First-principles data

## Bi solute in (001)-oriented Si in contact with Br at Δμ = −0.1 eV
r2SCAN results
specific surface energy: 0.403 J m⁻²
critical Δμ for surface clearing: -1.07 eV
distance in chemical potential to a phase boundary: 0.96 eV
energy of segregation: -1.94 eV

## praseodymium platinum boride PrPt4B (space group P6/mmm, No. 191)
r2SCAN results
density: 15.56 g/cc
formation energy ΔEcp relative to the most competing phases: 5 meV atom⁻¹
DOS at the Fermi level: 0.30 per eV per atom

## delafossite copper gallium oxide
HSE06 results
computed electronic band gap: 2.5 eV
observed: band gap = 2.55 eV (powder, optical absorption)

## dilute solid solution of thallium in copper held at 425 °C and +0.7 GPa
PBEsol barriers and modes in the five-frequency model results
remark: positive pressure is hydrostatic tension
log₁₀ D_solute (cm²/s): -14.61

## HfO2: polar orthorhombic HfO2 with 1 C, 1 Ti and 1 H added, and 1 Hf removed, in charge state +1, structure e1f27e
r2SCAN results
E_rel (start = 0): -0.26 eV

## WS2 with 5% MoS2, doped with 10^20.25 cm⁻³ Nb, grown at 900 °C with anion share 0.7
VASP (PBEsol) results
log₁₀(p/cm⁻³): 20.25
dopant supersaturation: -0.317 eV

## CaIn2S4 (calcium indium sulfide) (space group P-3m1, No. 164)
HSE06 results
computed direct band gap: 1.58 eV
observed: CaIn2S4 (Fd-3m): band gap = 1.98 eV

## AcBO3 (space group P2_1/m, No. 11)
r2SCAN results
modulus of rigidity: 43 GPa
Young's modulus E: 113 GPa

## doped AlGa3As3P layer (d = 1.4 µm, N = 1·10¹⁵ cm⁻³)
PBEsol results
formation enthalpy from the binaries: 18.3 meV atom⁻¹

## TlTeF5 (space group P21/m)
DD-r²SCANH with spin-orbit coupling results
computed electronic band gap: 7.9 eV

## BaAg2S2 (space group P-3m1), element: Ag, temperature: 600, vacancies: 0
PET-MAD corrected by r²SCAN+rVV10, by classical dynamics results
Ea for Ag diffusion (perfect lattice, DFT-corrected MLIP-MD): 0.23 eV

## TbNiZn (space group P-62m), (11-20) surface, no spin
r2SCAN results
surface energy γ: 1.4 J m⁻²

## Si-face 3C-SiC(111) terminated with 2/3 ML CN and 1/3 ML Br under −2.3% strain
Our DFT code (r²SCAN) results
E_vac − E_VBM: 9.34 eV
Eea: 7.80 eV

## rock-salt scandium antimonide (space group Fm-3m, No. 225)
BEEF-vdW results
magnetic moment: 0.0 μB/atom

## C14 Laves phase EuMg2
r2SCAN results
remark: the magnetic order is undecided
magnetic moment: 0.0 μB/atom

## Sc3Si5 contact to 3 × 10²⁰ cm⁻³ doped Si
PBEsol interface lineup with HSE06 bulk band edges including spin-orbit coupling results
electron SBH: 0.328 eV

## intermetallic LaLu7Ir8 (001) surface (space group P4/mmm, No. 123), a different cut
r2SCAN results
surface energy γ: 2.2 J m⁻²

## lanthanum zirconium silicide LaZrSi (space group P4/nmm, No. 129), (001) surface
r2SCAN results
surface energy γ: 0.4 J m⁻²

## holmium palladium germanide HoPdGe (space group Imm2, No. 44), (031) surface
r2SCAN results
surface energy γ: 1.2 J m⁻²

## copper scandium sulfide CuScS2 (space group P3m1, No. 156)
r2SCAN results
ΔHf: -1.5 eV atom⁻¹

## lanthanum samarium bismuth oxide LaSm3Bi8O18 (space group P1, No. 1)
r2SCAN results
remark: 4f moments left out
magnetic moment: 0.0 μB/atom

## HgCrO2F4 (space group C2, No. 5)
r²SCAN+rVV10 results
density: 5.81 g/cc
formation energy ΔEcp relative to the most competing phases: 140 meV atom⁻¹
crystal binding energy relative to isolated atoms: 3.54 eV atom⁻¹

## Sr2HI2 (space group R3m, No. 160)
rev-vdW-DF2 results
ΔHf: -1.1 eV atom⁻¹

## palladium platinum germanide PdPtGe (space group Pnma, No. 62), (201) surface
r2SCAN results
electron work function: 4.8 eV

## Hg2Ta2O7 pyrochlore
r²SCAN+rVV10 results
computed electronic band gap: 1.1 eV
observed: band gap = 1.8 eV

## RbNaS (space group P4/nmm)
r²SCAN+rVV10 results
magnetic moment: 0.0 μB/atom

## orthorhombic dinickel germanide (201) surface, NM calculation
r2SCAN results
surface energy γ: 1.6 J m⁻²

## ZnGe4AsF (space group Pmma)
r2SCAN results
density: 5.12 g/cc
crystal binding energy relative to isolated atoms: 3.55 eV atom⁻¹
DOS at the Fermi level: 0.001 per eV per atom

## WS2:As ([As] = 10^19.5 cm⁻³, growth temperature 1100 °C, anion share 0.85)
Our DFT code (r²SCAN) results
log₁₀(p/cm⁻³): 18.99
dopant supersaturation: 0.949 eV

## CaYCuI6 (space group C2), (001) surface
r²SCAN+rVV10 results
surface energy γ: 0.1 J m⁻²

## ZnTe doped to 10^18.3 atoms/cm³ with arsenic and to 10^17 atoms/cm³ with chlorine (grown at 625 °C, anion share 0.8)
VASP (PBEsol with hybrid band edges) results
remark: in holes, at the solubility limit
log10 of the doping limit in cm⁻³: 17.32

## orthorhombic NaTaO3 (space group Pnma)
r2SCAN results
density: 7.15 g/cc
formation energy ΔEcp relative to the most competing phases: -56 meV atom⁻¹
crystal binding energy relative to isolated atoms: 6.41 eV atom⁻¹
observed: density = 7.119 g/cm³ (perovskite type, X-ray cell volume)